Simulation summary

* AlIn2Y6 (P-62m, hexagonal): r²SCAN normalized volume derivative of the magnetic moment, (V/M)(dM/dV) 0.20, bulk modulus (K) 54.0 GPa
* CaO8Ti4 (C2/m, monoclinic): r²SCAN+U nearest-neighbour bond length d(Ti–O) 1.96 Å, nearest-neighbour bond length d(Ca–O) 2.40 Å
* MoO6PaPu (P-31c, trigonal): r²SCAN+U electron occupation of the 5f subshell per plutonium atom 4.8, plutonium 5f band centre (filled states only, valence band top at zero) -2.00 eV, electron occupation of the 4d subshell per molybdenum atom 4.0, molybdenum 4d band centre (filled states only, valence band top at zero) -2.87 eV, electron occupation of the 2p subshell per oxygen atom 4.7, oxygen 2p band centre (filled states only, valence band top at zero) -3.56 eV
* Cl6CsMgMn (C2, monoclinic): r²SCAN+U+rVV10 principal EFG component Vzz at the Cs site -8.03 ×10²¹ V/m², Cs quadrupolar asymmetry parameter ηQ 0.17, Cs quadrupolar coupling constant CQ (absolute value) 0.666 MHz, highest Cs NQR frequency 0.142 MHz, principal EFG component Vzz at the Mg site -0.68 ×10²¹ V/m², Mg quadrupolar asymmetry parameter ηQ 0.95
* Li3PaSe6Sn2 (C2/m, monoclinic): r²SCAN formation enthalpy -1.1 eV/atom
* H5KLi2Sr (P4/mmm, tetragonal): r²SCAN CBM effective mass 0.82 m0
* C12H30N8O6Pt (P-1, triclinic): r²SCAN+rVV10 CBM effective mass 2.20 m0
* CaH6MnZn (P63/mmc, hexagonal): r²SCAN mean atomic volume 9 Å³/atom
* AuIn3K (I4mm, tetragonal): r²SCAN width of the energy range where the principal components of Re ε differ in sign 0.00 eV, ⟨ε2^inter⟩ (800–2500 nm) 24
* Mn5SiC (Cmcm): r²SCAN spontaneous magnetization 0.80 T, Fermi-level spin polarization 24 %; vs measured: Mn5SiC (Cmc21): net moment = 0.3 μB/atom (at 3 K, by magnetisation measurements, on a powder)
* CoNi4W (C2/m, monoclinic): r²SCAN resistivity × MFP, worst axis 20.0 ×10⁻¹⁶ Ω m², charge-current spin polarization Pj 2 %
* FeIr3 (Imm2, orthorhombic): r²SCAN electron occupation of the 3d subshell per iron atom 6.5, barycentre of the filled part of the Fe 3d band referenced to the Fermi energy -3.63 eV, electron occupation of the 5d subshell per iridium atom 7.9, barycentre of the filled part of the Ir 5d band referenced to the Fermi energy -3.92 eV